Computed values

| Compound | Space group | Theory | Volume [Å³/atom] | experimental value |
|---|---|---|---|---|
| Nb2Pd3Se8 | Pbam | r²SCAN+rVV10 | 22.3 | - |
| Sr2BN2F | Pnma | HSE06 | 16.4 | volume 16.40 Å³/atom (diffraction) |